Compound & Space group & System & Method & Remark & Result & expt. \\
\hline
B19 AuTi & Pmma & -2% equibiaxial strain in (100) & TPSS & - & DOS near E$_F$ (about ±0.2 eV) 0.863 states/eV per atom; avg. Fermi velocity v$_F$ 3.169 10⁵ m/s; spin polarization around the Fermi energy 18.97 %; highest spin moment of any atom 0.726 μ_B & unstrained AuTi (orthorhombic Pmma): ordered moment 0.15 μB (for Ti, neutron diffraction) \\
CSi$_6$Sn$_3$ & Imm2 & at 2 GPa & r2SCAN & - & DOS near E$_F$ (about ±0.2 eV) 0.119 states/eV per atom & - \\
Hf$_2$PdPt$_3$ & P4mm & at the lattice parameters of Hf$_2$PdAu$_3$ & r2SCAN & - & ρ$_{0λ}$ along c 15.95 10⁻¹⁶ Ω m² & - \\
ordered Sc$_{0.25}$Ga$_{0.25}$Al$_{0.5}$N & Pmm2 & +1% equibiaxial strain in (001) & r2SCAN & without LO-TO splitting & highest Γ-point phonon frequency 717 1/cm & - \\
CaIr2BP & I4mm & - & HSE06 & - & atomic volume 15.4 Å³/atom & - \\
ordered BeS$_{0.5}$Te$_{0.5}$ & I$\bar{4}$2d & +2.4% equibiaxial strain in (001) & r2SCAN & without LO-TO splitting & highest Γ-point phonon frequency 568 1/cm & - \\
Cu$_6$NbTi$_2$ & P6/mmm & - & HSE06 & doubtful: it includes the strain energy of another functional's geometry & heat of formation -0.01 eV atom⁻¹ & - \\
Co$_3$Hf & Pm$\bar{3}$m & - & PET-OMat-S (machine-learned potential) & - & Hill-averaged shear modulus G$_H$ 57.63 GPa; Hill-averaged Young's modulus 154.9 GPa; elastic constant C$_{11}$ 199.3 GPa; elastic constant C$_{12}$ 148.6 GPa; elastic constant C$_{44}$ 98.97 GPa; Voigt-Reuss-Hill Poisson ratio ν$_{VRH}$ 0.344 & - \\
Al$_2$GaInN$_3$Sb & Pm & - & LDA & - & theoretical E$_g$ 0.00 eV & - \\
27R-silicon carbide & R3m & -1.6% equibiaxial strain in (0001) & PBEsol & - & ΔE vs. the undeformed cell 10.23 meV atom⁻¹; average of the two in-plane principal stresses (tension taken as positive) -10.21 GPa & - \\
ordered GeS$_{0.25}$Se$_{0.5}$Te$_{0.25}$ & P4mm & - & r2SCAN & without LO-TO splitting & highest Γ-point phonon frequency 274 1/cm & - \\
Au$_2$Si$_5$Sr$_2$Zn & Amm2 & uniaxial [100] strain of +0.5% & PBEsol & - & wavenumber of the lowest-lying optical phonon at the Brillouin zone centre (negative if imaginary) 69.49 1/cm & - \\